Compound, Symmetry, System, Functional, Volume per atom [A^3/atom], experiment
Ni, "Fm-3m, #225", -, PBE, 10.9, "volume = 10.94 Å³/atom (293 K, diffraction)"
GeBi2Te4, "R3m, #160", -, optB88-vdW, 34.7, GeBi2Te4 (R-3m): volume = 29.61 Å³/atom (diffraction)
Zr3N2O3, "Cmc21, #36", "(100) biaxial strain, ε = -2%", MACE-MPA-0 (machine-learned potential), 14.5, -
Ga2TeSe, "P-6m2, #187", at p = 3 GPa, PET-OMat-S+D3(BJ) (machine-learned potential), 25.1, -
ScAlN2, "C2/m, #12", "(010) biaxial strain, ε = +1.6%", PBE, 10.4, -
Sn2Ge2SSe3, Pm, -, rVV10, 26.2, -
FeCoPdNi, Pmmm, -1.5% biaxial strain in the (100) plane, PBEsol, 11.6, -
Ni3In2Bi2, "C2/m, #12", "(010) biaxial strain, ε = -2.4%", MACE-MPA-0 (machine-learned potential), 19.3, -